Simulation summary

Q: What does PBEsol give for WNb3 in P4/mmm (-0.8% biaxial strain in the (100) plane)?
A: The V/N is 17 Å³ per atom.

Q: What does PBE give for Ba2Mn2Sb3Bi in Immm?
A: The ΔE_f is -0.5 eV per atom.

Task: estimate the r2SCAN result for RuPtRh2Al8 in C2/m (remark: doubtful: it includes the strain energy of another functional's geometry).
Answer: ΔE_f -0.7 eV per atom

Q: What does PBE+U give for SrFeGe2O6 in C2/c?
A: The a-axis lattice constant is 10.43 angstrom, the unit cell dimension b is 9.481 angstrom, the lattice parameter c is 5.582 angstrom and the β (conventional cell) is 104.9 degrees.

Task: estimate the PET-OMat-S (machine-learned potential) result for CdZnSSe in P3m1 (under biaxial strain of +1% in the (0001) plane).
Answer: V/N 25 Å³ per atom

Task: estimate the PBE result for SnSi3CGe3 in Cm (+2.4% uniaxial strain along [001]).
Answer: a-axis lattice constant 12.63 angstrom, unit cell dimension b 3.855 angstrom, lattice parameter c 6.868 angstrom, density 4.358 g cm⁻³, mean nearest-neighbour (NN) spacing 2.215 angstrom and minimum distance from C to its nearest neighbors 1.914 angstrom

Q: What does PBEsol give for Ge3Sn in P3m1?
A: The ΔE_f is 0.0 eV per atom.

Task: estimate the PBE result for thortveitite-type Mg2As2O7 in C2/m.
Answer: ΔE_f -1.8 eV per atom

Task: estimate the HSE06 result for LaBiAl2O6 in P4/mmm.
Answer: theoretical minimum direct energy gap 4.632 eV

Q: What does r2SCAN give for dyscrasite (Ag3Sb) in Pmm2 (under biaxial strain of -1% in the (100) plane)?
A: The V/N is 20 Å³ per atom.
When unstrained Ag3Sb (Pmm2) is measured, the volume is 18.93 Å³/atom (diffraction).

Task: estimate the PBEsol result for Fe6GeSi in P4/mmm (+2% biaxial strain in the (001) plane, other dimensions held).
Answer: net spin moment 1.6 μB per atom

Q: What does r2SCAN give for Zn2V3CoO8 in Cmc21?
A: The largest on-site spin moment is 2.670 Bohr magnetons.